PET-MAD-S 1.6 (machine-learned potential) predicts that YTeF [P6_3mc] has a Hill shear modulus of 25.27 GPa, an E_Hill of 66.86 GPa, a c11 of 106.9 GPa, a c12 of 42.90 GPa, a c13 of 31.97 GPa and a c33 of 141.0 GPa.

DD-r2SCANH predicts that AuInTeSe [P1] has a calculated energy band gap of 1.61 eV.

DFT (r2SCAN) gives Li2HgGeS2Se2 [C2] a ΔEf of -0.81 eV atom⁻¹.

DFT (PBEsol) predicts that YInS2 [R-3m] has a ΔEf of -1.44 eV atom⁻¹.

DFT (r2SCAN) gives BaSnZnSb2 [Cmc2_1] a ΔEf of -0.53 eV atom⁻¹.

DFT (r2SCAN) gives PdPt2In3 [P-3m1] a D(E) averaged from about 0.4 eV below to about 0.4 eV above EF of 0.322 states/eV per atom, a maximum phonon frequency at Γ (simulation cell) of 154.3 cm⁻¹ and an excess enthalpy over a mechanical mixture of Pm-3m PdIn and Pm-3m PtIn of -23.30 meV/atom.

DFT (PBEsol) gives Sc2Te [I4/mmm] (+3% biaxial strain in the (001) plane, other dimensions held) a calculated energy band gap of 0.00 eV.

hybrid DFT (HSE06) predicts that ZrRuNiGa [F-43m] has a D(E) averaged from about 0.2 eV below to about 0.2 eV above EF of 0.590 states/eV per atom, an average Fermi velocity of 4.462 10⁵ m/s, a c11 of 148.6 GPa, a c12 of 204.8 GPa and a c44 of 82.32 GPa.

DFT (r2SCAN) predicts that AgBPbO4 [I-4] has a calculated energy band gap of 0.00 eV.

r2SCAN+D3(BJ)+SOC gives Ti2VMoN2 [Imm2] a D(E) averaged from about 0.2 eV below to about 0.2 eV above EF of 0.634 states/eV per atom.

optB86b-vdW predicts that TiNbGaAl [Pmmm] ((100) biaxial strain, ε = -1%) has a volume of 15.9 Å³/atom.

DFT (PBEsol) predicts that ZrTa5Pt2 [P-4m2] (remark: without LO-TO splitting) has a highest Γ-point phonon frequency of 302 cm⁻¹.

PET-OMAD-S (machine-learned potential) gives dilithium peroxide [P-62m] a volume of 8.1 Å³/atom. Experiment gives LiO (P63/mmc) a volume of 8.37 Å³/atom (diffraction).

DFT (LDA) gives C54 titanium disilicide [Fddd] (+1.6% (100) biaxial strain, out-of-plane dimension fixed) a D(E) averaged from about 0.2 eV below to about 0.2 eV above EF of 0.391 states/eV per atom.

MACE-MPA-0 (machine-learned potential) gives Rh2ZnSi [P4/mmm] (remark: without LO-TO splitting) a highest Γ-point phonon frequency of 334 cm⁻¹.

PBEsol+DMFT gives HfFe5 [F-43m] (at 5 GPa) a calculated energy band gap of 0.00 eV.

PET-OMAD-S (machine-learned potential) predicts that ScZrW4 [F-43m] has a longitudinal sound velocity vl (polycrystalline) of 4.736 km s⁻¹, a shear sound speed (polycrystalline) of 2.372 km s⁻¹ and a Debye temperature derived from elastic moduli of 301.7 K.

DFT (r2SCAN) gives Ba4HfGe3O12 [P4/mmm] a volume of 12.6 Å³/atom.

DFT (r2SCAN) gives Rb2SeBr4 [I4/mmm] (remark: without LO-TO splitting) a highest Γ-point phonon frequency of 167 cm⁻¹.

WC predicts that CsInSe2 [I-4m2] has a lowest optical phonon frequency at Γ (imaginary shown as negative) of 54.27 cm⁻¹.

DFT (LDA) predicts that CrB-type nickel monoboride has a D(E) averaged from about 0.2 eV below to about 0.2 eV above EF of 0.275 states/eV per atom and an average Fermi velocity of 4.654 10⁵ m/s.

LDA+SOC predicts that chalcopyrite MgGeSb2 (under an applied pressure of 1.5 GPa) (remark: without LO-TO splitting) has a highest Γ-point phonon frequency of 273 cm⁻¹.

PET-OMat-S (machine-learned potential) predicts that HfZr2TaN4 [P2/m] has a volume of 11.6 Å³/atom.

hybrid DFT (HSE06) gives WCu2Ni [P4/mmm] (on the lattice of WRu2Ni) a net magnetization of 0.82 Bohr magnetons per atom.

r2SCAN+D3(BJ)-ATM predicts that Ba3SiSeS3O [R3m] has a ΔEf of -2.20 eV atom⁻¹.

WC predicts that Mn5Ga [Cmmm] has a D(E) averaged from about 0.2 eV below to about 0.2 eV above EF of 0.997 states/eV per atom, a DOS spin polarization near EF of 37.60 % and a max. atomic spin moment ms of 2.494 μB.

DFT (LDA) gives HfRuRhAl [F-43m] (remark: without LO-TO splitting) a highest Γ-point phonon frequency of 285 cm⁻¹.

SevenNet-l3i5 (machine-learned potential) predicts that Gd2Cu2GeSn [P-6m2] has a lowest optical phonon frequency at Γ (imaginary shown as negative) of -63.61 cm⁻¹.

PET-MAD-S 1.6 (machine-learned potential) gives RbLi2As [R-3m] a c44 of 5.19 GPa and a polycrystalline Poisson's ratio ν (Hill average) of 0.211.

BLYP predicts that Ba3Au2Zn2As4 [P-3m1] has a volume of 28.5 Å³/atom.

DFT (PBEsol) gives KAuTe [P63/mmc] a calculated density of 6.557 g/cm3, an average nearest-neighbour interatomic distance of 3.008 Å, a lattice constant a of 4.666 Å, a unit-cell parameter c of 9.770 Å and a mean bond length between the K site and its 12 nearest neighbours of 3.636 Å. Experiment gives it a = 4.646, c = 9.744 Å (InNi2 (filled NiAs) type).

DFT (PBEsol) predicts that Ni2PtB3 [C2/m] has a D(E) averaged from about 0.4 eV below to about 0.4 eV above EF of 0.271 states/eV per atom, a Hill shear modulus of 58.57 GPa, an E_Hill of 161.0 GPa, a maximum phonon frequency at Γ (simulation cell) of 778.7 cm⁻¹, an excess enthalpy over a mechanical mixture of R-3m PtB and R-3m NiB of -11.96 meV/atom and a polycrystalline Poisson's ratio ν (Hill average) of 0.375.